| Crystal | Space group | System | Theory | Remark | Result | experimental value |
|---|---|---|---|---|---|---|
| Ag4CuS2 | R-3m | - | BEEF-vdW | - | average volume per atom 19.4 Å3/atom | - |
| Hf2Ni3 | Cmce | - | PET-OMat-S (machine-learned potential) | - | average volume per atom 15.0 Å3/atom | - |
| NiCu2Al | P4/mmm | zinc replacing aluminum (ZnAl), with 12.5% zinc | DFT (r2SCAN) | - | D(E) averaged from about 0.4 eV below to about 0.4 eV above EF 0.393 states/eV per atom | - |
| Cs2BiCl5 | I4mm | neutral Cs vacancy, 32-atom cell, from the pure elements | AM05 | doubtful: it includes the strain energy of another functional's geometry | E_f 4.74 eV | - |
| TiNb2Mo3 | P4/mmm | (110) surface, 6.7 Å film | DFT (r2SCAN) | - | avg. NN distance rNN 2.722 Å; geometric slab thickness excluding atomic radii 4.478 Å; minimum atomic pair distance r_min 2.677 Å | - |
| MgZnSn | Cmc2_1 | lithium replacing zinc (LiZn), on 1 of 8 sublattice sites | hybrid DFT (HSE06) | - | ΔE_sub -0.50 eV | - |
| ZrPdIn2 | Cmcm | - | r2SCAN+rVV10 | - | formation enthalpy -0.51 eV per atom | - |
| LiFeC2O6 | R-3 | sulfur replacing oxygen (SO), on 1 of 24 sublattice sites | DFT-PBEsol | not the ground state | net magnetic moment of the simulation cell (spin only) 20 μ_B; highest spin moment of any atom 3.928 μ_B | - |
| K2HgCl4 | C2/m | (010) surface plane, d_slab = 4.2 Å | DFT-PBEsol | - | computed lowest direct band-gap energy E_dir 3.482 eV | - |
| TaCo2P2 | P-3m1 | tellurium replacing phosphorus (TeP), on 1 of 12 sublattice sites | r2SCAN+SOC | doubtful: it includes the strain energy of another functional's geometry | ΔE_sub 3.33 eV | - |
| Cd3Hg2S4Te | Imm2 | - | PET-OMat-S (machine-learned potential) | - | bulk modulus 47 GPa | - |
| Ta7VC8 | P-1 | B substituting for C (site 4 of 4), 1 in 16 | DFT (r2SCAN) | - | a 3.141 Å; b lattice parameter 5.441 Å; c-axis length 10.39 Å; average nearest-neighbor distance at the 6-coordinate dopant site 2.226 Å; relative variation of the volume per atom 0.454 % | - |
| Fr2MgSeS | Ima2 | - | DFT-PBEsol | - | harmonic average of the effective mass of holes over crystal directions 1.242 m_0; ΔE_mix vs. Ibam Fr2MgS2 and Ibam Fr2MgSe2 3.264 meV per atom | - |
| C15 TiCo2 | Fd-3m | In substituting for Ti, 1 in 8 | LDA+SOC | - | D(E) averaged from about 0.4 eV below to about 0.4 eV above EF 1.433 states/eV per atom | - |
| TiSn3S7Se | R3m | neutral sulfur monovacancy (VS) (site 2 of 3), 24-atom simulation cell | hybrid DFT (HSE06) | - | computed largest gap near EF 0.549 eV; computed energy gap between occupied and unoccupied states 0.549 eV | - |
| Ca3FeN3 | P6_3/m | neutral calcium self-interstitial (Ca_i), 28-atom cell, chemical potentials of the pure elements | hybrid DFT (HSE06) | doubtful: it includes the strain energy of another functional's geometry | E_f -0.03 eV | - |
| HfNi3Zn2 | P-3m1 | - | r2SCAN+rVV10 | - | D(E) averaged from about 0.4 eV below to about 0.4 eV above EF 0.567 states/eV per atom | - |
| MgCdZn4S6 | R3m | neutral Cd vacancy, 48-atom cell | DFT (r2SCAN) | - | computed largest gap near EF 2.426 eV; computed energy gap between occupied and unoccupied states 0.000 eV | - |
| InGa7TeSe7 | P3m1 | neutral gallium monovacancy (VGa) (site 2 of 7), 48-atom simulation cell | rVV10 | - | mean outward relaxation of the nearest neighbours around the defect -0.403 Å; maximum host-atom displacement 0.574 Å | - |
| TlAsP2Se6 | P2_1 | - | MACE-MPA-0 (machine-learned potential) | - | formation enthalpy -0.18 eV per atom | - |
| InSiTe3 | P-31m | - | rev-vdW-DF2 | - | Hill shear modulus 15.09 GPa; polycrystalline Young's modulus (Hill) 38.05 GPa; single-crystal elastic constant C11 72.20 GPa; single-crystal elastic constant C12 23.75 GPa; single-crystal elastic constant C13 11.01 GPa; single-crystal elastic constant C33 29.88 GPa | - |
| V3SiC | Cmcm | - | DFT (r2SCAN) | - | a 3.043 Å; b lattice parameter 9.701 Å; c-axis length 7.761 Å | - |
| CrFe2GaC | P4/mmm | neutral carbon monovacancy (VC), 30-atom cell, chemical potentials of the pure elements | DFT-PBEsol | - | E_f 0.88 eV | - |
| CdZnSeTe | Pmm2 | indium replacing cadmium (InCd), with 12.5% indium | DFT (r2SCAN) | - | a 4.291 Å; b lattice parameter 4.369 Å; c-axis length 6.183 Å; average nearest-neighbor distance at the 4-coordinate dopant site 2.798 Å; relative variation of the volume per atom 1.173 % | - |
| Pd7SnP2Te2 | I4/mmm | chlorine replacing tellurium (ClTe), on 1 of 4 sublattice sites | HSEsol | doubtful: the average over energy may be far from the value at the Fermi level itself, and can even change the other way | D(E) averaged from about 0.4 eV below to about 0.4 eV above EF 0.275 states/eV per atom | - |
| Mg2Cd3Se2Te3 | Imm2 | (100) surface, 8.9 Å film | r2SCAN+rVV10 | doubtful: the cells may differ in a second way, such as a distortion that only some of them made, so their differences needn't come from the stated change | ionization potential 5.76 eV | - |
| beta-InSe | P63/mmc, #194 | Re dopant on a Se site, Re doping level: 6.25% | hybrid DFT (HSE06) | - | computed largest gap near EF 0.761 eV; computed energy gap between occupied and unoccupied states 0.761 eV; net magnetic moment of the simulation cell (spin only) 3 μ_B; highest spin moment of any atom 2.719 μ_B | undoped InSe (P63/mmc): band gap = 1.34 eV (single crystal, 17 K, optical absorption edge) |
| SnSeTe | C2/m | (100) surface plane, d_slab = 5.8 Å | DFT-PBEsol | - | D(E) averaged from about 0.2 eV below to about 0.2 eV above EF 0.246 states/eV per atom | - |
| tiemannite (mercury selenide) | - | beryllium replacing mercury (BeHg), on 1 of 16 sublattice sites | DFT (r2SCAN) | - | ΔE_sub -0.97 eV | - |
| LaRhNiGa2 | P4/nmm | - | DFT (r2SCAN) | - | D(E) averaged from about 0.4 eV below to about 0.4 eV above EF 0.551 states/eV per atom | - |
| Zr2Ni3Sn2 | R3m | (11-20) surface, 8.7 Å film | hybrid DFT (HSE06) | - | computed bandgap 0.00 eV | - |
| Cd2HgSe2Te | Imm2 | (100) surface plane, d_slab = 11.0 Å | MS2 | - | computed bandgap 0.92 eV | - |